Calculated properties

With DD-r2SCANH, we obtain for SrBa$_2$Cl$_6$ (P-62m, No. 189) a calculated largest gap near E$_F$ of 7.273 eV and a calculated energy separation between the highest filled and lowest empty states of 7.273 eV.
Calculations on orthorhombic perovskite CoNaF$_3$(100) (11.2 Å film) with HSE06 (remark: not the ground state) yield a surface energy per unit area of 0.53 J/m^2.
With SevenNet-l3i5 (machine-learned potential), we obtain for Ru$_2$La$_2$Na$_3$CsO$_{12}$ (P-4m2, No. 115) a highest Γ-point phonon frequency of the simulation cell of 724.1 1/cm.
With HSE06, we obtain for a neutral O vacancy defect (Vac$_\text{O}$) (site 1 of 5) in Bi$_6$Ca$_4$O$_{13}$ (Amm2, No. 38) (46-atom cell) a calculated largest gap near E$_F$ of 1.956 eV and a calculated energy separation between the highest filled and lowest empty states of 1.956 eV. In experiments on undoped Bi6Ca4O13 (Amm2), the band gap is 2.82 eV (powder, diffuse reflectance).
Calculations on Ca substituting for Zr in BaZrO3 (I4/mcm) (8.33% Ca) with GGA-PBEsol (remark: doubtful: the moment doesn't fit the electron count, so bands are partly filled on this k-mesh) yield a net spin magnetisation per cell of 1.838 μ_B and a highest spin magnetic moment among all atomic sites of 0.089 μ_B.
With PET-OMat-S (machine-learned potential), we obtain for Co$_4$Cr$_3$MnGe$_4$ (C2/m, No. 12) an arithmetic mean of the Voigt and Reuss shear moduli of 68.71 GPa, a VRH-averaged elastic modulus E of 181.4 GPa, a highest Γ-point phonon frequency of the simulation cell of 301.0 1/cm, a mixing energy relative to MnCoGe and CrCoGe in the P63/mmc structure of 0.015 meV/atom, a Poisson's ratio (Voigt–Reuss–Hill average) of 0.320 and an aggregate compressional wave velocity V$_P$ of 5.581 km/s.
With GGA-PBEsol, we obtain for hafnium dioxide (HfO$_2$) (C2/m, No. 12) a volume per atom of 14.4 Å3/atom. As measured, HfO2 (P21/c) has a volume of 11.53 Å³/atom (diffraction).
Calculations on a W-on-Zn substitution (W$_\text{Zn}$) in zinc telluride (ZnTe) (P6$_4$22, No. 181) (1 in 12) with LDA (remark: doubtful: it includes the strain energy of another functional's geometry) yield a substitution energy of 4.70 eV.
Calculations on PtIr$_3$(110) (P4/mmm, No. 123) (7.7 Å film) with r2SCAN+SOC yield a WF of 5.62 eV.
Calculations on a neutral Cu-on-Co antisite (Cu$_\text{Co}$) in CuCo$_3$Nb$_2$ (R-3m, No. 166) (24-atom cell) with r²SCAN yield a N(E) within ~0.4 eV of E$_F$ of 1.277 states/eV per atom.
With LDA, we obtain for an Al-on-Ga substitution (Al$_\text{Ga}$) in GaKSb$_4$ (Pnma, No. 62) (1 in 8) (remark: doubtful: it includes the strain energy of another functional's geometry) a substitution energy of -0.03 eV.
Calculations on K$_4$Cs$_4$Te$_3$Se (I4mm, No. 107) with GGA-PBEsol yield an incompressibility of 14 GPa.
Calculations on MoVTe4 (Cm) with r²SCAN yield a N(E) within ~0.2 eV of E$_F$ of 0.418 states/eV per atom.
With r²SCAN, we obtain for a Lu-on-Zr substitution (Lu$_\text{Zr}$) (site 2 of 2) in ZrCaGeO$_5$ (P-1, No. 2) (1 in 4) a lattice parameter a of 5.576 Å, a cell parameter along the b axis of 5.822 Å, a c-axis length of 7.489 Å, a ⟨d$_{NN}$⟩ (dopant site, 6-fold coordination) of 2.152 Å and a change in average atomic volume of 0.822 %.
With r2SCAN+SOC, we obtain for ZnHg$_4$CdS$_6$ (Cm, No. 8) an average electron effective mass of 0.06 m_e.
Calculations on the (100) face of lithium zirconium oxide (Li$_2$ZrO$_3$) (Cmmm, No. 65) (8.4 Å film) with HSE06 yield a mean nearest-neighbour (NN) spacing of 1.957 Å, an extent of the slab's atomic coordinates along the surface normal of 6.567 Å and a shortest interatomic distance of 1.894 Å.
Calculations on the (001) surface of Ti2CuAl (P21/m) (15.0 Å film) with EAM (force field) yield a surface energy per unit area of 1.62 J/m^2.
With r²SCAN, we obtain for Cu$_2$Y$_2$O$_5$(010) (C2/m, No. 12) (7.8 Å film) a mean nearest-neighbour (NN) spacing of 1.937 Å, an extent of the slab's atomic coordinates along the surface normal of 5.975 Å and a shortest interatomic distance of 1.833 Å.
Calculations on a Zr-on-Ti substitution (Zr$_\text{Ti}$) in dititanium trioxide (Ti$_2$O$_3$) (Immm, No. 71) (7.14% Zr) with GGA-PBEsol yield a N(E) within ~0.4 eV of E$_F$ of 0.447 states/eV per atom.
Calculations on Rh substituting for Cd in chalcopyrite CdSiAs2 (I-42d) (1 in 8) with r²SCAN yield a lattice parameter a of 5.899 Å, a c-axis length of 10.82 Å, a ⟨d$_{NN}$⟩ (dopant site, 4-fold coordination) of 2.418 Å and a change in average atomic volume of -1.760 %.
Calculations on Zr$_3$S(110) (I-4, No. 82) (15.2 Å film) with r²SCAN yield a WF of 3.18 eV.
Calculations on the (100) surface of CoCu4Al5 (C2/m) (20.0 Å film) with SevenNet-0 (machine-learned potential) yield a surface energy per unit area of 1.31 J/m^2.
With HISS, we obtain for Mg$_3$CaBa$_2$ (P4/mmm, No. 123) a N(E) within ~0.4 eV of E$_F$ of 0.791 states/eV per atom.
With MACE-MPA-0 (machine-learned potential), we obtain for AlAg$_3$(001) (C2/c, No. 15) (9.4 Å film) a surface energy per unit area of 0.73 J/m^2.